Calculated properties

DFT-PBE gives Ti4AlGeC2 [P-6m2] a density of states within about 0.2 eV of the Fermi energy of 0.396 states/eV per atom.
WC gives Eu2InAl3 [R-3m] (remark: doubtful) a density of states within about 0.2 eV of the Fermi energy of 0.575 states/eV per atom and a spin polarization near the Fermi level of 2.93 %.
DFT-PBEsol gives Zn7HgSe6Te2 [Amm2] an average volume per atom of 24 Å³ per atom.
DFT-r2SCAN predicts that a 2D sheet of InGaSe2 (ε_biax = +0.75% in plane) (remark: doubtful) has an ionisation energy of 6.2 eV.
DFT-r2SCAN predicts that SnGe [I-4m2] (remark: doubtful: it includes the strain energy of another functional's geometry) has an enthalpy of formation of 0.3 eV atom⁻¹.
PET-OMAD-S (machine-learned potential) gives Hf2ZrTiO8 [C222] an average volume per atom of 13 Å³ per atom.
When InAs (P63mc) is measured, the highest zone-centre phonon is 217.2 cm⁻¹ (nanostructure, 78 K, Raman scattering). DFT-PBEsol gives wurtzite InAs [P63mc] (remark: without LO-TO splitting) a highest Γ-point phonon frequency of 212 cm^-1.
DFT-PBEsol gives Sc2Si2O7 [C2/m] (on the lattice of Er2Si2O7) a mean nearest-neighbour (NN) spacing of 1.755 angstrom and a ⟨d_NN⟩ (Sc site, 6-fold coordination) of 2.214 angstrom.